First-principles data

* Cd6Zn(SH)S6Cl [Cm]: r2SCAN+rVV10 ΔEf -0.75 eV/atom
* triclinic tungsten trioxide [P-1, #2]: r2SCAN meta-GGA atomic volume 13.4 Å^3/atom [measured: volume = 13.19 Å³/atom (diffraction)]
* tetragonal RbIn8As7Te2 [P-4m2, #115]: the study of doping limits (r2SCAN, against HSE06's band edges) p-type Fermi-level pinning energy above the valence-band maximum 0.04 eV, n-type doping limit (E_CBM − EF) -1.02 eV
* tetragonal Cs2Cd2AsBr3 [P-4m2, #115]: HSE06 hybrid DFT calculated minimum vertical gap between the valence and conduction bands 2.10 eV, calculated band gap including spin-orbit coupling 1.83 eV
* cubic Ti6O7 [Fm-3m, #225]: r2SCAN meta-GGA (remark: with most of the surface rearranged) surface energy weighted by Wulff facet area fractions 1.49 J/m2, flatness of the equilibrium crystal shape 1, degree of elongation of the equilibrium particle shape 1, sphericity Ψ of the equilibrium particle shape 0.93, energy of formation of a 5 nm nanocrystal -2.773 eV/atom
* NbFe2Ni8Ga5 [P4/mmm], (110) surface: r2SCAN meta-GGA r2SCAN molecular adsorption energy of NH3 -1.46 eV
* RuOsSi4 [Cmce], gap: HSE06, wavelength: 589, thickness: 500: an independent-particle absorption spectrum (r2SCAN, shifted to HSE06's gap) calculated optical absorption edge minus bandgap 0.74 eV, n at 589 nm 5.00, Δn at 589 nm 0.159
* monoclinic CuAl3Si2O9 [Cm, #8]: r2SCAN+U+rVV10 net spin moment 0.00 μB/atom
* Pb3UO6 [C2/c]: r2SCAN meta-GGA modulus of elasticity in shear 22 GPa, modulus of elasticity 56 GPa
* LiAgF6 [R-3]: r2SCAN+rVV10 modulus of elasticity in shear 22 GPa, modulus of elasticity 53 GPa
* orthorhombic LaP3O9 (lanthanum metaphosphate) [C222_1, #20]: DD-r2SCANH with spin-orbit coupling calculated energy gap 9.77 eV
* BaTi3N4 [P4/nmm]: r2SCAN meta-GGA K0 143 GPa